Computed values

Within PBE+D3(BJ), WSSe (space group P3m1) (+0.8% biaxial strain in the (0001) plane) is found to have a strain normal to the (0001) plane of -0.278 %.
Experimentally, Cd0.2Zn0.8S (alloy, F-43m) has a band gap of 3.25 eV (film, 190 nm, optical absorption). Within r2SCAN, ordered Cd₀.₂Zn₀.₈S (space group R3m) is found to have a calculated band gap of 2.17 eV.
Within r2SCAN, In₂O₃ (space group P3₁21) (-0.5% (112̄0) biaxial strain) (remark: doubtful) is found to have a hole mass (harmonic mean over directions) of 1.976 m_e.
When Au (Fm-3m) is measured, the shear modulus is 27 GPa (approximate value), the Young's modulus is 78.5 GPa (fcc, hard-drawn metal), the C11 is 186 GPa (single crystal, 298 K, adiabatic) and the C12 is 162.98 GPa (single crystal, 296.5 K). Within PBEsol, Au is found to have a density of states within about 0.2 eV of the Fermi level of 0.284 states/eV per atom, a mean Fermi velocity of 13.36 10⁵ m/s, a shear modulus (Hill average) of 23.99 GPa, a Young's modulus (Hill average) of 68.82 GPa, an elastic constant C11 of 193.4 GPa and an elastic constant C12 of 166.6 GPa.